Crystal, Symmetry, System, Method, Remark, Result, measured
monoclinic BaSnS₂, "P2₁/c, No. 14", r2SCAN+rVV10 optimized structure, HSE06, -, theoretical direct gap Eg^dir 2.55 eV, band gap 2.4 eV (monoclinic)
orthorhombic Re₂O₇, "P2₁2₁2₁, No. 19", -, "HSE06, corrected for spin-orbit coupling", it relaxed far from the starting structure, theoretical energy band gap 4.23 eV, -
tetragonal K₃NaSn₃Se₈, "P4/nbm, No. 125", -, optB88-vdW, -, length of lattice vector a 8.147 Å; c-axis length 13.822 Å, -
orthorhombic perovskite SrZrO₃, "Pnma, No. 62", -, r²SCAN0, -, ΔEf -3.64 eV/atom, "formation enthalpy -1768 kJ/mol (orthorhombic perovskite, powder, 298.15 K, emf third-law analysis combined with binary oxide data)"
iron pyrite (FeS₂), -, r2SCAN+rVV10 optimized structure, r2SCAN, "of the electrons alone, at long wavelengths", optical index n 3.89; linear birefringence 0.000, refractive index 2.6 (at 550 nm)
chalcopyrite AgFeSe₂, -, -, PBE0, -, volume per atom 24.6 Å³ per atom, -
CaCl2-type CaBr2, Pnnm, -, HSE06, -, volume per atom 33.4 Å³ per atom, volume 32.74 Å³/atom (diffraction)
trigonal Pd₃P₂S₈, "P3̄m1, No. 164", -, PBE, -, length of lattice vector a 7.251 Å; c-axis length 7.621 Å, "a = 6.836, c = 7.239 Å (diffraction)"
tetragonal V₅Si₃, "I4/mcm, No. 140", -, rev-vdW-DF2, -, V spin moment 0.00 Bohr magnetons, -
rock-salt SrS, "Fm3̄m, No. 225", -, AM05, -, length of lattice vector a 5.998 Å, a = 6.02 Å (298 K)
monoclinic TiCl₄, "P2₁/c, No. 14", -, PBEsol, -, length of lattice vector a 10.131 Å; unit-cell edge length b 6.773 Å; c-axis length 10.142 Å; angle β between lattice vectors a and c 102.45 °, -
beta-AgI, "P6₃mc, No. 186", -, LAK, -, c33 38.7 GPa; c44 4.7 GPa; c66 4.8 GPa, "C33 35.4 GPa (β, single crystal, 298 K, constant electric field), C44 3.73 GPa (295 K), C66 3.99 GPa (wurtzite, 298 K)"
orthorhombic InVO₄, "Cmcm, No. 63", r2SCAN-optimized structure, r²SCANh, -, theoretical energy band gap 4.46 eV, -
tetragonal NiTa₂O₆, "P4₂/mnm, No. 136", -, revPBE+D3, D3 may have made this false, volume per atom 11.4 Å³ per atom, volume 11.33 Å³/atom (diffraction)
CuN3, I41/a, -, PBEsol, -, theoretical energy band gap 1.14 eV, band gap 4.17 eV
helvine (Be₃Mn₄Si₃O₁₂S), -, -, HSE06+D3, D3 may have made this false, Mn spin moment 4.08 Bohr magnetons, -